PBEsol run on tetragonal C2In2Mn3Re3 (P-4m2), -3% biaxial strain in the (001) plane (remark: not the ground state) finished: lattice constant a = 3.910 Å, lattice constant c = 8.141 Å, density = 13.04 g/cm³, mean distance to the nearest neighbour = 2.134 Å, shortest distance from Re to its first shell of neighbours = 1.957 Å, longest distance from Re to its first shell of neighbours = 2.107 Å
PBEsol run on CsGaRe2O6 (P4/mmm), -3% biaxial strain in the (001) plane finished: lattice constant a = 5.750 Å, lattice constant c = 3.836 Å, density = 8.784 g/cm³, mean distance to the nearest neighbour = 1.984 Å, shortest distance from Ga to its first shell of neighbours = 1.859 Å, longest distance from Ga to its first shell of neighbours = 1.859 Å
PBE+D3(BJ) run on Hg2PBr (R3m) finished: lattice constant a = 4.329 Å, lattice constant c = 22.00 Å, density = 7.145 g/cm³, mean distance to the nearest neighbour = 2.576 Å, shortest distance from P to its first shell of neighbours = 2.440 Å, longest distance from P to its first shell of neighbours = 2.507 Å
PBEsol run on cubic Bi3Ca (Pm-3m) finished: lattice constant a = 4.917 Å, density = 9.318 g/cm³, mean distance to the nearest neighbour = 3.477 Å
PBE run on monoclinic AlAs2Ga2Sb (Cm) finished: lattice constant a = 15.51 Å, lattice constant b = 4.170 Å, lattice constant c = 9.935 Å, density = 4.708 g/cm³, mean distance to the nearest neighbour = 2.523 Å, β of the conventional cell = 105.9 °
LDA run on tetragonal AlGeNd (I41md), +1.2% biaxial strain in the (001) plane finished: lattice constant a = 4.213 Å, lattice constant c = 14.50 Å, density = 6.294 g/cm³, mean distance to the nearest neighbour = 2.676 Å, shortest distance from Nd to its first shell of neighbours = 3.205 Å, longest distance from Nd to its first shell of neighbours = 3.215 Å [measured: unstrained AlGeNd (tetragonal LaPtSi type, I41md): a = 4.231, c = 14.636 Å (173 K, single crystal x-ray diffraction)]
PBEsol run on 3C-CSi (F-43m), +2% biaxial strain in the (111) plane finished: lattice constant a = 4.408 Å, density = 3.110 g/cm³, mean distance to the nearest neighbour = 1.890 Å, shortest distance from C to its first shell of neighbours = 1.890 Å, longest distance from C to its first shell of neighbours = 1.915 Å, strain normal to the (111) plane = -0.416 % [measured: unstrained CSi (cubic, F-43m): density = 3.2 g/cm³ (298 K); unstrained CSi (fcc, F-43m): a = 4.35 Å]
PBE run on monoclinic ordered Sn0.375Si0.625 (C2/c) finished: lattice constant a = 8.362 Å, lattice constant b = 11.78 Å, lattice constant c = 9.345 Å, density = 4.005 g/cm³, mean distance to the nearest neighbour = 2.461 Å, β of the conventional cell = 116.5 °
PBE run on tetragonal InN4Sc2Y (I-4m2) finished: lattice constant a = 4.679 Å, lattice constant c = 9.338 Å, density = 5.681 g/cm³, mean distance to the nearest neighbour = 2.264 Å, shortest distance from Sc to its first shell of neighbours = 2.221 Å, longest distance from Sc to its first shell of neighbours = 2.342 Å
PBE run on Ge7Si3 (R3m), +0.8% biaxial strain in the (10-10) plane finished: lattice constant a = 4.010 Å, lattice constant c = 49.45 Å, density = 4.263 g/cm³, mean distance to the nearest neighbour = 2.441 Å, shortest distance from Si to its first shell of neighbours = 2.378 Å, longest distance from Si to its first shell of neighbours = 2.460 Å
PBE run on orthorhombic CoP2PtW2 (Pmn21) finished: lattice constant a = 3.962 Å, lattice constant b = 5.822 Å, lattice constant c = 7.038 Å, density = 13.98 g/cm³, mean distance to the nearest neighbour = 2.253 Å, shortest distance from Co to its first shell of neighbours = 2.164 Å
PBE run on monoclinic ordered GaP0.75As0.25 (Cm) finished: lattice constant a = 13.05 Å, lattice constant b = 3.938 Å, lattice constant c = 6.814 Å, density = 4.303 g/cm³, mean distance to the nearest neighbour = 2.393 Å, β of the conventional cell = 100.1 °
r2SCAN run on C, free-standing 2D crystal finished: lattice constant a = 2.458 Å, mean distance to the nearest neighbour = 1.419 Å, height between the outermost atoms = 0.000 Å, shortest distance from C to its first shell of neighbours = 1.419 Å, longest distance from C to its first shell of neighbours = 1.419 Å
PBE run on orthorhombic Cl4CoLi2 (Cmmm), -3% biaxial strain in the (001) plane finished: lattice constant a = 7.090 Å, lattice constant b = 9.948 Å, lattice constant c = 3.684 Å, density = 2.743 g/cm³, mean distance to the nearest neighbour = 2.447 Å, shortest distance from Co to its first shell of neighbours = 2.408 Å [measured: Cl4CoLi2 (low temperature orthorhombic, Cmmm): a = 7.139, b = 10.19, c = 3.594 Å (3.5 K, neutron powder diffraction, on the paper's own axes)]
PBE+D3(BJ) run on monoclinic Ga3S2Se (C2/m), +0.8% biaxial strain in the (010) plane finished: lattice constant a = 19.15 Å, lattice constant b = 3.653 Å, lattice constant c = 8.132 Å, density = 4.256 g/cm³, mean distance to the nearest neighbour = 2.373 Å, shortest distance from S to its first shell of neighbours = 2.353 Å
r2SCAN+rVV10 run on GaBN2 (Pmm2) finished: lattice constant a = 2.776 Å, lattice constant b = 6.334 Å, lattice constant c = 5.060 Å, density = 4.053 g/cm³, mean distance to the nearest neighbour = 1.541 Å, shortest distance from N to its first shell of neighbours = 1.405 Å